Calculated properties

delafossite silver aluminum oxide in R3̄m, Cd-on-Al substitution, 1 in every 7 substituted
functional: DFT (PBEsol)
calculated widest gap near the Fermi level: 1.530 eV
calculated gap between filled and empty levels: 0.000 eV
measured: undoped AgAlO2 (3-layer polytype, R-3m): band gap = 3.2 eV (powder, diffuse reflectance)

Bi₂GaTa₃Zr₃ in P6̄2m
functional: HSE06 hybrid DFT
remark: doubtful: it includes the strain energy of another functional's geometry
formation energy: -0.24 eV per atom

BaNiGe in Cmce, (001) surface, 7.7 Å film
functional: optPBE-vdW
work function: 4.07 eV

As₂La₆P₃Se in P1̄, Sn-on-As substitution, 1 in every 6 substituted
functional: HSE06 hybrid DFT
density of states within about 0.4 eV of the Fermi level: 0.164 states/eV per atom

Ga2AlPAs2 in Imm2
functional: r2SCAN meta-GGA
volume: 21.9 Å³ per atom

AgCu₃Sb₄Sr₂ in P4̄m2, neutral vacancy on the Cu sublattice (5-fold site), 30-atom simulation cell, with respect to the elemental phases
functional: SevenNet-l3i5 (machine-learned potential)
formation energy: 0.04 eV

CSi₇ in I4̄2m, B-on-C substitution, 1 in every 8 substituted
functional: DFT-LDA
remark: doubtful: it includes the strain energy of another functional's geometry
substitution energy: 0.17 eV

Ba₅Nb₄O₁₅ in P3̄m1, Ag-on-Nb substitution (6-fold site), 1 in every 4 substituted
functional: DD-r2SCANH
calculated widest gap near the Fermi level: 3.208 eV
calculated gap between filled and empty levels: 2.135 eV
measured: undoped Ba5Nb4O15 (P-3m1): band gap = 3.59 eV (powder, UV-vis diffuse reflectance)

(112̄0) O₈SiSrV₂ surface in P3̄, d_slab = 7.9 Å
functional: BEEF-vdW
remark: doubtful: it includes the strain energy of another functional's geometry
surface energy: 2.23 J/m²

F₆InSb in C2/m, Pb-on-In substitution, 1 in every 4 substituted
functional: r2SCAN meta-GGA
remark: doubtful: the cells may differ in a second way, such as a distortion that only some of them made, so their differences needn't come from the stated change
lattice constant a: 9.732 Å
lattice constant b: 6.350 Å
lattice constant c: 5.548 Å
change in volume per atom: 0.692 %

MnS₃SeY₂ in R3̄m
functional: PET-OMat-S (machine-learned potential)
volume: 25.1 Å³ per atom

AgPtY, (010)-oriented slab, ≈14-Å-thick layer with the outermost Y substituted by Lu, indices in the ordered crystal's lattice basis
functional: PBEsol+U
density of states within about 0.2 eV of the Fermi level: 0.421 states/eV per atom